Calculated properties

| compound | space group | method | volume [Å³ per atom] | measured |
|---|---|---|---|---|
| monoclinic ordered Hg0.5Zn0.5Te | Cm, no. 8 | r2SCAN+rVV10 | 31.2 | - |
| tetragonal magnesium boron nitride | P4/mmm, no. 123 | r²SCAN | 10.7 | Mg3BN3 (P63/mmc): volume = 12.46 Å³/atom (diffraction) |
| USbSe | P4/nmm | r2SCAN+rVV10 | 25.9 | volume = 25.20 Å³/atom (diffraction) |
| rhombohedral Ba6Y2W3O18 | R-3m, no. 166 | r²SCAN | 14.8 | - |
| YSiTe3 | P-31m | r2SCAN+rVV10 | 33.2 | - |
| monoclinic NH4Ni(HCO2)Cl2 | C2/c, no. 15 | r2SCAN+U+rVV10 | 11.3 | - |
| orthorhombic BaYAgS3 | Cmcm, no. 63 | r²SCAN | 24.4 | - |
| beta-sodium disulfide | - | r²SCAN | 22.0 | Na2S2 (R-3m): volume = 26.23 Å³/atom (diffraction) |